Calculated properties

crystal	symmetry	system	method	remark	result	observed
Pr2VFeO6	P21/c	-	PBE+U	-	formation energy per atom -3.0 eV per atom	-
Au$_3$As	Pm$\bar{3}$m	-	PBEsol	-	calculated band gap 0.0 eV	-
AgCuO2	C2/m	-	PBE+rVV10L	-	volume per atom 12 Å³/atom	AgCuO2 (R-3m): volume 12.39 Å³/atom (diffraction)
AlInSb2	F-43m	-	PBE+D3	-	calculated band gap 0.4 eV	-
ordered Zr$_{0.5}$Hf$_{0.5}$N	P$\bar{6}$m2	-	LDA (VWN)	-	N(E) within ~0.2 eV of E$_F$ 0.259 states/eV per atom	-
Sc$_2$In$_2$AlN$_5$	R3m	biaxial ε$_∥$ = +1.6%, (0001) plane	PBEsol	-	length of lattice vector a 3.214 Å; c-axis lattice parameter 38.38 Å; theoretical density 6.045 g/cm3; average nearest-neighbor distance ⟨d$_{NN}$⟩ 2.232 Å; shortest Sc–neighbor distance in the first coordination shell 2.234 Å; maximum first-shell bond length around scandium 2.262 Å	-
Pb$_2$ZrNbO$_6$	R3m	-	MACE-MPA-0 (machine-learned potential)	-	bulk modulus B 113 GPa	-
ordered Zr$_{0.5}$Ti$_{0.5}$Si	Pmn2$_1$	-	MACE-MPA-0 (machine-learned potential)	-	volume per atom 16 Å³/atom	-
NdRh3C	Pm-3m, cubic	(001) biaxial strain, ε = +1.5%	PBEsol	doubtful	N(E) within ~0.2 eV of E$_F$ 0.174 states/eV per atom	-
MnFeRuNi$_5$	Pmm2	-	PET-OMat-S (machine-learned potential)	-	volume per atom 12 Å³/atom	-
ordered Sb$_2$Se$_{1.5}$Te$_{1.5}$	Pm	-	PBE+D3(BJ)	-	calculated E$_g$^dir 0.537 eV	-
Co$_2$Pt$_3$Si$_{10}$	I4/mmm	biaxial ε$_∥$ = -2.4%, (001) plane	SevenNet-l3i5 (machine-learned potential)	-	volume per atom 14 Å³/atom	-
PtGe4Se3Te2	R3m	-	PBEsol	-	N(E) within ~0.2 eV of E$_F$ 0.575 states/eV per atom	-
bracewellite (HCrO$_2$)	-	-	MACE-MPA-0 (machine-learned potential)	-	volume per atom 8 Å³/atom	HCrO2 (Pmn21): volume 7.70 Å³/atom (diffraction)
Nb$_3$Mo$_3$C$_4$	P4mm	-	PBEsol	-	formation energy per atom -0.3 eV per atom	-
G-phase Ta$_6$Fe$_{16}$Si$_7$	-	-	PBE	-	maximum site-projected spin moment 0.000 μB	-
GeSSe	P2$_1$/m	-	LDA	-	volume per atom 20 Å³/atom	-
ordered NiGe$_{0.5}$Si$_{0.5}$	Pmn2$_1$	ε_[100] = -3.6%, uniaxial	SevenNet-0 (machine-learned potential)	-	volume per atom 13 Å³/atom	-
In$_2$Al$_2$N$_3$P	Pmm2	biaxial ε$_∥$ = +1.5%, (001) plane	PBEsol	-	N(E) within ~0.2 eV of E$_F$ 0.076 states/eV per atom; E$_{strain}$ 2.748 meV atom⁻¹; average in-plane stress (σ$_{xx}$ + σ$_{yy}$)/2 (tensile > 0) 2.029 GPa	-
ordered Na$_{0.5}$Li$_{0.5}$S	P3m1	biaxial ε$_∥$ = -0.75%, (0001) plane	PBEsol	-	volume per atom 19 Å³/atom	-
TiSnS$_4$	Imma	-	AM05	-	volume per atom 22 Å³/atom	-
HfCrN$_2$	P$\bar{6}$m2	-	PBEsol	-	N(E) within ~0.2 eV of E$_F$ 0.522 states/eV per atom; degree of spin polarisation around E$_F$ 30.33 %; modulus of rigidity (Hill average) 67.13 GPa; Young's modulus E in the Hill approximation 185.3 GPa; elastic tensor component C$_{11}$ 430.1 GPa; elastic tensor component C$_{12}$ 134.9 GPa	-
Cs$_4$Cr$_2$S$_5$	Cm	-	PET-OMat-S (machine-learned potential)	-	formation energy per atom -0.9 eV per atom	-
CaMg$_2$Sb$_2$	P$\bar{3}$m1	-	PBE	-	bulk modulus B 40 GPa	-
cinnabar-type mercury selenide	-	biaxial ε$_∥$ = +0.75%, (0001) plane	PET-MAD-S 1.6+D3(BJ) (machine-learned potential)	-	volume per atom 27 Å³/atom	unstrained HgSe (F-43m): volume 28.07 Å³/atom (diffraction)
Cd4P6ICl	C2	+1.6% biaxial strain in the (010) plane	LDA	-	calculated band gap 1.0 eV	-
Sr$_2$PtSeO$_6$	C2/m	-	SevenNet-l3i5 (machine-learned potential)	-	bulk modulus B 58 GPa	-
Mg$_5$ZnO$_6$	P31m	+3% biaxial strain parallel to (10$\bar{1}$0), zero out-of-plane strain	r2SCAN	doubtful	hole effective mass (harmonic mean over directions) 1.339 m₀	-
LaZn	Pm$\bar{3}$m	-	r2SCAN	-	volume per atom 26 Å³/atom	volume 26.37 Å³/atom (diffraction)
ordered Y$_2$S$_{1.5}$Te$_{1.5}$	R3m	-	PBE+D3(BJ)	doubtful: the gap is so narrow that the bands may be inverted	conduction-band effective mass 0.40 m₀	-
Na$_2$NiTiO$_4$	P2/m	+1.5% biaxial strain parallel to (100), zero out-of-plane strain	HSE06	-	net spin moment 0.2 μ_B/atom	-
ordered CsI$_{0.5}$Br$_{0.5}$	Fm$\bar{3}$m	biaxial ε$_∥$ = +1.6%, (001) plane	PBEsol	-	theoretical density 4.516 g/cm3; average nearest-neighbor distance ⟨d$_{NN}$⟩ 3.836 Å; shortest I–neighbor distance in the first coordination shell 3.836 Å; maximum first-shell bond length around iodine 3.836 Å; out-of-plane strain ε$_⊥$ for the (001) orientation -0.815 %	-